DFT results

- rhombohedral CrSiTe₃ (chromium silicon telluride) [R-3]: r2SCAN+rVV10 ∂E_g/∂p -6.2 meV/GPa, computed volume deformation potential of the band gap a_V 0.15 eV, computed rate of change of the minimum vertical gap with the natural logarithm of volume -0.02 eV, slope of ln(magnetic moment) vs. ln(volume) 0.25, bulk modulus of elasticity 24.6 GPa [experiment: bulk modulus = 37 GPa]
- triclinic Fe1 Mg1 O6 Sn2 [P1]: r2SCAN+U ∂E_g/∂p 9.3 meV/GPa, computed volume deformation potential of the band gap a_V -1.48 eV, computed rate of change of the minimum vertical gap with the natural logarithm of volume -1.62 eV, slope of ln(magnetic moment) vs. ln(volume) 0.00, bulk modulus of elasticity 158 GPa
- monoclinic Cr1 Mn1 O6 Y2 [P2₁/c]: r2SCAN+U ∂E_g/∂p -5.9 meV/GPa, computed volume deformation potential of the band gap a_V 1.14 eV, computed rate of change of the minimum vertical gap with the natural logarithm of volume 1.26 eV, slope of ln(magnetic moment) vs. ln(volume) 0.22, bulk modulus of elasticity 193 GPa
- orthorhombic K₂HgCl₄·H₂O [Pbam]: DFT (r2SCAN) ∂E_g/∂p -87.4 meV/GPa, computed volume deformation potential of the band gap a_V 1.59 eV, computed rate of change of the minimum vertical gap with the natural logarithm of volume 1.59 eV, bulk modulus of elasticity 18.2 GPa
- triclinic C₁₆H₁₅ [P-1]: r2SCAN+rVV10 ∂E_g/∂p 90.5 meV/GPa, computed volume deformation potential of the band gap a_V -1.02 eV, computed rate of change of the minimum vertical gap with the natural logarithm of volume -1.02 eV, bulk modulus of elasticity 11.3 GPa
- cubic Ca1 O12 Sn4 Zn3 [Im-3]: DFT (r2SCAN) ∂E_g/∂p 38.6 meV/GPa, computed volume deformation potential of the band gap a_V -7.52 eV, computed rate of change of the minimum vertical gap with the natural logarithm of volume -7.49 eV, bulk modulus of elasticity 195 GPa
- tetragonal Ba1 O7 Rb2 Ta2 [I4/mmm]: DFT (r2SCAN) ∂E_g/∂p 10.4 meV/GPa, computed volume deformation potential of the band gap a_V -0.90 eV, computed rate of change of the minimum vertical gap with the natural logarithm of volume -0.59 eV, bulk modulus of elasticity 87.2 GPa
- tetragonal Bi1 Ca3 P1 [P4/mbm]: r2SCAN+rVV10 ∂E_g/∂p 26.7 meV/GPa, computed volume deformation potential of the band gap a_V -1.10 eV, computed rate of change of the minimum vertical gap with the natural logarithm of volume -1.10 eV, bulk modulus of elasticity 41.4 GPa
- orthorhombic ordered Mg₀.₇₅Hg₀.₂₅S [Pmn2₁]: DFT (r2SCAN) ∂E_g/∂p 61.5 meV/GPa, computed volume deformation potential of the band gap a_V -3.64 eV, computed rate of change of the minimum vertical gap with the natural logarithm of volume -3.64 eV, bulk modulus of elasticity 59.3 GPa
- MgCdZn2Te4 [I-42m]: r2SCAN+rVV10 ∂E_g/∂p 85.8 meV/GPa, computed volume deformation potential of the band gap a_V -3.93 eV, computed rate of change of the minimum vertical gap with the natural logarithm of volume -3.93 eV, bulk modulus of elasticity 45.8 GPa
- tetragonal Ag2 Na2 S4 Ti1 [I-42m]: r2SCAN+rVV10 ∂E_g/∂p 5.3 meV/GPa, computed volume deformation potential of the band gap a_V -0.16 eV, computed rate of change of the minimum vertical gap with the natural logarithm of volume -0.68 eV, bulk modulus of elasticity 29.6 GPa
- monoclinic Br1 Cl1 Ga1 [C2/m]: r2SCAN+rVV10 ∂E_g/∂p -58.1 meV/GPa, computed volume deformation potential of the band gap a_V 0.66 eV, computed rate of change of the minimum vertical gap with the natural logarithm of volume 1.00 eV, bulk modulus of elasticity 11.3 GPa
- cubic Pt1 Si64 [P-43m]: DFT (r2SCAN) ∂E_g/∂p -9.3 meV/GPa, computed volume deformation potential of the band gap a_V 0.91 eV, bulk modulus of elasticity 97.3 GPa
- monoclinic Ni1 S4 Ti1 V1 [Cm]: DFT (r2SCAN) ∂E_g/∂p -16.3 meV/GPa, computed volume deformation potential of the band gap a_V 1.32 eV, computed rate of change of the minimum vertical gap with the natural logarithm of volume 1.21 eV, slope of ln(magnetic moment) vs. ln(volume) 0.86, bulk modulus of elasticity 81.2 GPa
- triclinic TlC₃H₂S [P-1]: DFT (r2SCAN) ∂E_g/∂p -45.4 meV/GPa, computed volume deformation potential of the band gap a_V 0.76 eV, computed rate of change of the minimum vertical gap with the natural logarithm of volume 0.30 eV, bulk modulus of elasticity 16.8 GPa
- Rh2O3(II)-type ferric oxide: r2SCAN+U ∂E_g/∂p -3.1 meV/GPa, computed volume deformation potential of the band gap a_V 0.68 eV, computed rate of change of the minimum vertical gap with the natural logarithm of volume 0.53 eV, slope of ln(magnetic moment) vs. ln(volume) 0.13, bulk modulus of elasticity 215 GPa [experiment: Fe2O3 (hematite, R-3c): bulk modulus = 228 GPa (isothermal, pressure derivative assumed 4, XRD)]
- NiHfF6 [Fm-3m]: r2SCAN+U ∂E_g/∂p 19.0 meV/GPa, computed volume deformation potential of the band gap a_V -1.80 eV, computed rate of change of the minimum vertical gap with the natural logarithm of volume -1.81 eV, slope of ln(magnetic moment) vs. ln(volume) -0.02, bulk modulus of elasticity 94.5 GPa
- rhombohedral Mg3 Mo1 O6 [R-3]: DFT (r2SCAN) ∂E_g/∂p 12.4 meV/GPa, computed volume deformation potential of the band gap a_V -1.81 eV, computed rate of change of the minimum vertical gap with the natural logarithm of volume -2.07 eV, bulk modulus of elasticity 145 GPa
- tetragonal Ca1 O6 Ta1 W1 [P4₂nm]: r2SCAN+U ∂E_g/∂p -7.3 meV/GPa, computed volume deformation potential of the band gap a_V 1.35 eV, slope of ln(magnetic moment) vs. ln(volume) 0.28, bulk modulus of elasticity 186 GPa
- rhombohedral F6 Mg1 Pd1 [R-3]: DFT (r2SCAN) ∂E_g/∂p 42.9 meV/GPa, computed volume deformation potential of the band gap a_V -1.53 eV, computed rate of change of the minimum vertical gap with the natural logarithm of volume -1.53 eV, bulk modulus of elasticity 35.7 GPa
- tetragonal Al1 Ga1 Mg1 O4 [P4₁22]: DFT (r2SCAN) ∂E_g/∂p 44.9 meV/GPa, computed volume deformation potential of the band gap a_V -8.69 eV, computed rate of change of the minimum vertical gap with the natural logarithm of volume -8.69 eV, bulk modulus of elasticity 193 GPa
- monoclinic Ca1 F12 Nb2 [C2]: r2SCAN+rVV10 ∂E_g/∂p -63.4 meV/GPa, computed volume deformation potential of the band gap a_V 1.12 eV, computed rate of change of the minimum vertical gap with the natural logarithm of volume 1.05 eV, bulk modulus of elasticity 17.7 GPa
- monoclinic KTi(SO₄)₂·H₂O [P2₁/m]: r2SCAN+U ∂E_g/∂p 0.7 meV/GPa, computed volume deformation potential of the band gap a_V -0.02 eV, computed rate of change of the minimum vertical gap with the natural logarithm of volume 0.22 eV, slope of ln(magnetic moment) vs. ln(volume) 0.01, bulk modulus of elasticity 34.5 GPa
- monoclinic Mn1 O6 Y2 Zn1 [P2₁/c]: r2SCAN+U ∂E_g/∂p 17.8 meV/GPa, computed volume deformation potential of the band gap a_V -3.35 eV, computed rate of change of the minimum vertical gap with the natural logarithm of volume -4.20 eV, slope of ln(magnetic moment) vs. ln(volume) 0.41, bulk modulus of elasticity 189 GPa
- Fr2HgCl4 [I4/mmm]: r2SCAN+rVV10 ∂E_g/∂p -184 meV/GPa, computed volume deformation potential of the band gap a_V 3.74 eV, computed rate of change of the minimum vertical gap with the natural logarithm of volume 0.41 eV, bulk modulus of elasticity 20.3 GPa
- triclinic Co3 F5 O1 [P-1]: r2SCAN+U ∂E_g/∂p -27.2 meV/GPa, computed volume deformation potential of the band gap a_V 3.28 eV, computed rate of change of the minimum vertical gap with the natural logarithm of volume 3.55 eV, slope of ln(magnetic moment) vs. ln(volume) 0.18, bulk modulus of elasticity 121 GPa
- hexagonal CrP₃O₉ (chromium metaphosphate) [P-6c2]: r2SCAN+U ∂E_g/∂p 59.4 meV/GPa, computed volume deformation potential of the band gap a_V -3.53 eV, slope of ln(magnetic moment) vs. ln(volume) 0.00, bulk modulus of elasticity 59.5 GPa
- SrRhH5 [Pbcm]: DFT (r2SCAN) ∂E_g/∂p -23.0 meV/GPa, computed volume deformation potential of the band gap a_V 1.26 eV, computed rate of change of the minimum vertical gap with the natural logarithm of volume 1.09 eV, bulk modulus of elasticity 55.0 GPa
- rhombohedral Ir2 K3 O6 [R-3]: DFT (r2SCAN) ∂E_g/∂p -27.1 meV/GPa, computed volume deformation potential of the band gap a_V 1.50 eV, computed rate of change of the minimum vertical gap with the natural logarithm of volume 0.01 eV, slope of ln(magnetic moment) vs. ln(volume) -0.17, bulk modulus of elasticity 55.2 GPa
- monoclinic Cs8 Ni3 O8 [C2/m]: r2SCAN+U+rVV10 ∂E_g/∂p -21.6 meV/GPa, computed volume deformation potential of the band gap a_V 0.47 eV, computed rate of change of the minimum vertical gap with the natural logarithm of volume 0.44 eV, slope of ln(magnetic moment) vs. ln(volume) 0.06, bulk modulus of elasticity 21.9 GPa
- triclinic Fe3 O16 P2 [P-1]: r2SCAN+U+rVV10 ∂E_g/∂p -8.3 meV/GPa, computed volume deformation potential of the band gap a_V 0.12 eV, computed rate of change of the minimum vertical gap with the natural logarithm of volume 0.21 eV, slope of ln(magnetic moment) vs. ln(volume) 0.03, bulk modulus of elasticity 13.8 GPa
- triclinic Cl1 Mn1 O6 Se2 Sm1 [P-1]: r2SCAN+U (remark: 4f levels left out; 4f moments left out) ∂E_g/∂p -15.2 meV/GPa, computed volume deformation potential of the band gap a_V 0.72 eV, computed rate of change of the minimum vertical gap with the natural logarithm of volume 0.48 eV, slope of ln(magnetic moment) vs. ln(volume) 0.00, bulk modulus of elasticity 47.5 GPa